r2SCAN gives RhVO4 [I4_1md] a V/N of 10.1 Å³/atom.
DD-RSH-CAM, with the vacuum from r2SCAN+rVV10 gives the (0001) surface of CsAsO3 [R-3] a DD-RSH-CAM ionization potential of the most stable surface of 5.30 eV and a DD-RSH-CAM electron affinity of -1.15 eV.
r2SCAN gives Mg4ZnO5 [I4/m] a net magnetization of 0.00 μB/atom.
Our DFT code (PBEsol) gives the Si(001) slab with an extra 3 Cl, 1 P and 1 Si (config. 480666) an energy change from the start of -0.32 eV.
PBE gives the (001) surface of BaIr2Ga2 [P4/nmm] a surface energy of 0.93 J/m².
r2SCAN predicts that Li2BaSrSb2 [Pmn2_1] has an electronic contribution to the dielectric constant from r2SCAN of 8.89.
r2SCAN+rVV10 gives the (100) surface of rock-salt ThN [Fm-3m] a surface energy of 1.49 J/m².
HSE06+D3 predicts that YSbO3 [R-3] has a net magnetization of 0.00 μB/atom.
PBE gives LaRu3Si2 [P6/mmm] a V/N of 16.9 Å³/atom. In experiments on LaRu3Si2 (P63/m), the volume is 16.55 Å³/atom (diffraction).
r2SCAN gives BaAuGe [P63/mmc] (remark: the magnetic order is undecided) a net magnetization of 0.05 μB/atom.
r2SCAN gives K3W2Mo4As6 [I4/mmm] a V/N of 22.3 Å³/atom.
r2SCAN+rVV10 predicts that PoOBr2 [Cmcm] has a volumetric mass density of 6.03 g/cm3 and a cohesive energy of 2.75 eV per atom.
Our DFT code (PBE) predicts that Al3Sc with 5% Si substituted for Al has a γ_APB (glide plane) of 523 mJ/m², a cross-slip plane antiphase boundary energy of 383 mJ/m² and a lattice parameter change on solute addition of -0.341 %.
VASP (PBEsol with hybrid band edges) gives a 4H-SiC crystal grown at 1600 °C (anion share 1) with Al incorporated at 10^19.2 cm⁻³ a log10 hole carrier concentration (cm-3) of 16.80, a log10 of the compensating charge density in e/cm³ of 15.95 and a chemical-potential supersaturation of -0.162 eV.
r2SCAN+rVV10 predicts that LiBC3 [Pmm2] has a formation enthalpy of -0.01 eV per atom.
r2SCAN predicts that Ni2ZrSn [Fm-3m] has a volumetric mass density of 8.85 g/cm3, a formation energy with respect to competing phases of 76 meV/atom, a cohesive energy of 5.06 eV per atom and an electronic density of states at the Fermi level N(E_F) of 0.51 per eV per atom. In experiments on it, the density is 8.82 g/cm³ (MnCu2Al type (Heusler), X-ray density, X-ray powder diffraction).